tetragonal KNa3Al4Si4O16 (space group I-4) was studied in DFT (r2SCAN) (remark: without LO-TO splitting), where its highest phonon wavenumber at q = 0 (without LO–TO splitting) equals 1085 cm-1.
monoclinic AsPO4 (space group Cm) was studied in DFT (r2SCAN) (remark: without LO-TO splitting), where its highest phonon wavenumber at q = 0 (without LO–TO splitting) equals 1070 cm-1.
Measurements on Cu3TaS4 (P-43m) find a highest zone-centre phonon of 413 cm⁻¹ (nanostructure, Raman). sulvanite-type Cu3TaS4 (space group P-43m) was studied in r2SCAN+rVV10 (remark: without LO-TO splitting), where its highest phonon wavenumber at q = 0 (without LO–TO splitting) equals 418 cm-1.
As measured, GeTe (rhombohedral, R3m) has a highest zone-centre phonon of 122 cm⁻¹ (A1 mode, Raman). hexagonal germanium telluride (GeTe) (space group P63mc) was studied in HSE06+D3 (remark: without LO-TO splitting), where its highest phonon wavenumber at q = 0 (without LO–TO splitting) equals 238 cm-1.
Within DFT (r2SCAN), Sr2AlVO6 (space group Fm-3m) (remark: without LO-TO splitting) is found to have a highest phonon wavenumber at q = 0 (without LO–TO splitting) of 813 cm-1.
Experiment gives K2PtCl4 (P4/mmm) a highest zone-centre phonon of 333 cm⁻¹ (vibrational spectroscopy). Within DFT (r2SCAN), tetragonal potassium tetrachloroplatinate (K2PtCl4) (space group P4/mmm) (remark: without LO-TO splitting) is found to have a highest phonon wavenumber at q = 0 (without LO–TO splitting) of 328 cm-1.
Measurements on V2O5 (P21/m) find a highest zone-centre phonon of 1017 cm⁻¹ (powder, Raman spectroscopy). Within r2SCAN+rVV10, β-vanadium pentoxide (remark: without LO-TO splitting) is found to have a highest phonon wavenumber at q = 0 (without LO–TO splitting) of 1100 cm-1.
Within r2SCAN+D4, triclinic Th2AsO5F (space group P-1) (remark: without LO-TO splitting) is found to have a highest phonon wavenumber at q = 0 (without LO–TO splitting) of 750 cm-1.
Within r2SCAN+rVV10, tetragonal Rb2CaCl4 (space group I4/mmm) (remark: without LO-TO splitting) is found to have a highest phonon wavenumber at q = 0 (without LO–TO splitting) of 322 cm-1.
Li2(N3)Cl (space group C2/m) was studied in DFT (r2SCAN) (remark: without LO-TO splitting), where its highest phonon wavenumber at q = 0 (without LO–TO splitting) equals 2211 cm-1.
trigonal YAgTe2 (space group P3m1) was studied in r2SCAN+rVV10 (remark: without LO-TO splitting), where its highest phonon wavenumber at q = 0 (without LO–TO splitting) equals 177 cm-1.
monoclinic Sr2LaNbO6 (space group P21) was studied in DFT (r2SCAN) (remark: without LO-TO splitting), where its highest phonon wavenumber at q = 0 (without LO–TO splitting) equals 726 cm-1.
Within DFT (r2SCAN), NaAs (space group P212121) (remark: without LO-TO splitting) is found to have a highest phonon wavenumber at q = 0 (without LO–TO splitting) of 228 cm-1.
K2BiScTe4 (space group P2/m) was studied in DFT (r2SCAN) (remark: without LO-TO splitting), where its highest phonon wavenumber at q = 0 (without LO–TO splitting) equals 203 cm-1.
In the lab, LiCl (Fm-3m) shows a highest zone-centre phonon of 201 cm⁻¹ (film, far-infrared transmission). Within r2SCAN+rVV10, CsCl-type lithium chloride (remark: without LO-TO splitting) is found to have a highest phonon wavenumber at q = 0 (without LO–TO splitting) of -139 cm-1.
rhombohedral K2BiCuCl6 (space group R3) was studied in r2SCAN+rVV10 (remark: without LO-TO splitting), where its highest phonon wavenumber at q = 0 (without LO–TO splitting) equals 284 cm-1.
Within DFT (r2SCAN), orthorhombic Ga2AlSb3 (space group Imm2) (remark: without LO-TO splitting) is found to have a highest phonon wavenumber at q = 0 (without LO–TO splitting) of 317 cm-1.
monoclinic LuGeF7 (space group P21/c) was studied in DFT (r2SCAN) (remark: without LO-TO splitting), where its highest phonon wavenumber at q = 0 (without LO–TO splitting) equals 692 cm-1.
ramsayite (Na2Ti2Si2O9) was studied in hybrid DFT (HSE06) (remark: without LO-TO splitting), where its highest phonon wavenumber at q = 0 (without LO–TO splitting) equals 1140 cm-1.
cubic CaPb3F8 (space group Pm-3m) was studied in DFT (r2SCAN) (remark: without LO-TO splitting), where its highest phonon wavenumber at q = 0 (without LO–TO splitting) equals 351 cm-1.
NaSeO2F (space group Cc) was studied in DFT (r2SCAN) (remark: without LO-TO splitting), where its highest phonon wavenumber at q = 0 (without LO–TO splitting) equals 895 cm-1.
KIO3 (space group R3c) was studied in DFT (r2SCAN) (remark: without LO-TO splitting), where its highest phonon wavenumber at q = 0 (without LO–TO splitting) equals 795 cm-1.
monoclinic OsAsTe (space group P21/c) was studied in DFT (r2SCAN) (remark: without LO-TO splitting), where its highest phonon wavenumber at q = 0 (without LO–TO splitting) equals 307 cm-1.
In the lab, MoSe2 (bilayer, P63/mmc) shows a highest zone-centre phonon of 354 cm⁻¹ (few layers, 2 layers, 4 K, near-resonant Raman). Within r2SCAN+rVV10, trigonal molybdenum diselenide (MoSe2) (space group P31m) (remark: without LO-TO splitting) is found to have a highest phonon wavenumber at q = 0 (without LO–TO splitting) of 350 cm-1.
Within DFT (r2SCAN), orthorhombic LiDyTi2O6 (space group Pmn21) (remark: without LO-TO splitting) is found to have a highest phonon wavenumber at q = 0 (without LO–TO splitting) of 807 cm-1.
Within DFT-PBEsol, rhombohedral KNaB2O4 (space group R3) (remark: without LO-TO splitting) is found to have a highest phonon wavenumber at q = 0 (without LO–TO splitting) of 1529 cm-1.
Within DFT (r2SCAN), LiAg2GaF6 (space group Fm-3m) (remark: without LO-TO splitting) is found to have a highest phonon wavenumber at q = 0 (without LO–TO splitting) of 571 cm-1.
In the lab, CdTiO3 (R-3) shows a highest zone-centre phonon of 694 cm⁻¹ (powder, Raman spectroscopy). ilmenite CdTiO3 (space group R-3) was studied in DFT (r2SCAN) (remark: without LO-TO splitting), where its highest phonon wavenumber at q = 0 (without LO–TO splitting) equals 693 cm-1.
Within r2SCAN+rVV10, orthorhombic NaBi(IO3)4 (space group P21212) (remark: without LO-TO splitting) is found to have a highest phonon wavenumber at q = 0 (without LO–TO splitting) of 801 cm-1.
tetragonal CuGa3P2S2 (space group P-4m2) was studied in r2SCAN+rVV10 (remark: without LO-TO splitting), where its highest phonon wavenumber at q = 0 (without LO–TO splitting) equals 395 cm-1.
Within r2SCAN+rVV10, Pb2SnBrF5 (space group Cm) (remark: without LO-TO splitting) is found to have a highest phonon wavenumber at q = 0 (without LO–TO splitting) of 378 cm-1.
Within hybrid DFT (HSE06), monoclinic cesium tetrafluorobromate (CsBrF4) (space group C2/m) (remark: without LO-TO splitting) is found to have a highest phonon wavenumber at q = 0 (without LO–TO splitting) of 538 cm-1.